DFT results

Crystal & Symmetry & System & measured & Theory & Remark & Result \\
\hline
rutile-type ZrO2 & - & - & - & r2SCAN & - & minimum optical phonon frequency ω_min at the Γ point (imaginary modes negative) 118.7 cm^-1 \\
Ti2RhNi & P4/mmm & - & - & PBEsol & - & V/N 13.8 Å³ per atom \\
ThSe2Cl2 & C2/m & +3% biaxial strain in the (001) plane, other dimensions held & - & rVV10 & without LO-TO splitting & maximum zone-center phonon frequency (no LO-TO splitting) 263 cm^-1 \\
Ca2AgInSe4 & I-42m, No. 121 & - & - & r2SCAN & - & minimum optical phonon frequency ω_min at the Γ point (imaginary modes negative) 37.43 cm^-1 \\
ordered RhIn0.2Al0.8 & P4/mmm, No. 123 & - & - & r2SCAN+SOC & - & calculated bandgap 0.00 eV \\
LaAu2Zn2 & I4/mmm, No. 139 & ε_[001] = +1%, uniaxial & - & r2SCAN-L & - & near-Fermi-level density of states (DOS, window half-width ≈ 0.2 eV) 0.587 states/eV per atom \\
FeCu4S4 & I-42m, No. 121 & - & - & r2SCAN+rVV10 & - & formation energy -0.43 eV per atom \\
GaAt3 & C2/m & - & - & rVV10 & - & formation energy -0.39 eV per atom \\
Au2GeSSe2 & Imm2, No. 44 & - & - & PBEsol & - & minimum optical phonon frequency ω_min at the Γ point (imaginary modes negative) 18.22 cm^-1 \\
anticotunnite Li2O & - & ε_[010] = +0.5%, uniaxial & unstrained Li2O (Fm-3m): volume = 8.23 Å³/atom (diffraction) & rigid-ion Morse (force field) & - & V/N 7.8 Å³ per atom \\
Rb2VCl3F & Immm, No. 71 & ε_[001] = +1.6%, uniaxial & - & PBEsol+DMFT & not the ground state & max. long-lived d moment (PM state) 2.970 μ_B; max. instantaneous d moment 3.021 μ_B \\
TiNb & Fd-3m, No. 227 & - & - & r2SCAN & - & V/N 17.6 Å³ per atom \\
InS & R3m, No. 160 & -2.4% equibiaxial strain in (0001) & unstrained InS (orthorhombic, Pnnm): electron mobility = 50 cm²/(V s) & PBEsol on HSE06 bands with spin–orbit coupling & - & isotropic average of the electron mobility at T = 300 K 567.3 cm²/Vs; average electron mobility μ_e parallel to the strain plane at 300 K 499.0 cm²/Vs; electron mobility perpendicular to the strained plane at 300 K 703.8 cm²/Vs; orientation-averaged mobility of holes at 300 K 52.41 cm²/Vs; average hole drift mobility in the plane of strain at 300 K 12.41 cm²/Vs; hole mobility μ_h normal to the plane of strain at 300 K 132.4 cm²/Vs \\
Cs2AgTlF6 & Fm-3m, No. 225 & - & - & r2SCAN & - & V/N 19.2 Å³ per atom \\
Lu6As2PSb3 & C2/m, No. 12 & - & - & PBEsol & - & minimum optical phonon frequency ω_min at the Γ point (imaginary modes negative) 64.12 cm^-1 \\
Hg3Cu & Pm-3m, No. 221 & - & - & r2SCAN & - & near-Fermi-level density of states (DOS, window half-width ≈ 0.4 eV) 0.346 states/eV per atom; frequency of the highest optical mode at Γ in the computed cell 129.1 cm^-1 \\
Hg3Sb2AsP3 & Cm, No. 8 & - & - & rVV10 & - & D_calc 6.586 g/cm3; nearest-neighbor distance averaged over all atoms 2.802 Å; unit-cell parameter a 6.371 Å; cell length b 11.04 Å; conventional unit cell angle β 106.4 degrees; average bond length from As to its 3 closest atoms 2.411 Å \\
CrRh2Sn & I4/mmm, No. 139 & [110] axis strained by +2%, remaining dimensions unchanged & - & TM & - & net magnetization 0.00 μ_B/atom \\
SnPbScI7 & Cm, No. 8 & - & - & PBEsol & - & V/N 37.9 Å³ per atom \\
half-Heusler TaFeSb & F-43m & +2.4% biaxial strain in the (111) plane & - & MS1 & - & calculated minimum vertical band gap 1.558 eV \\
LaCuAl2Ga & I4mm, No. 107 & +3% equibiaxial strain in (001) & - & MACE-MPA-0 (machine-learned potential) & - & V/N 20.2 Å³ per atom \\
LuSb2O4Cl & P4/mmm & - & - & PBEsol & doubtful & mean electronic dielectric constant ε_∞ 6.346; direction-averaged lattice contribution to the thermal conductivity at 300 K 4.998 W m⁻¹ K⁻¹; phonon thermal conductivity κ_ph in the plane normal to c at 300 K 6.810 W m⁻¹ K⁻¹; κ_L,c(300 K) 1.373 W m⁻¹ K⁻¹; isotopically pure lattice thermal conductivity κ_pure at 300 K, averaged over x, y and z 5.025 W m⁻¹ K⁻¹; long-wavelength refractive index n_∞ averaged over polarisation directions 2.519 \\
MoMgZn2 & P4/mmm, No. 123 & - & - & WC & - & V/N 15.3 Å³ per atom \\
Ru7Pd & Im-3m, No. 229 & - & - & r2SCAN+SOC & - & near-Fermi-level density of states (DOS, window half-width ≈ 0.2 eV) 1.844 states/eV per atom \\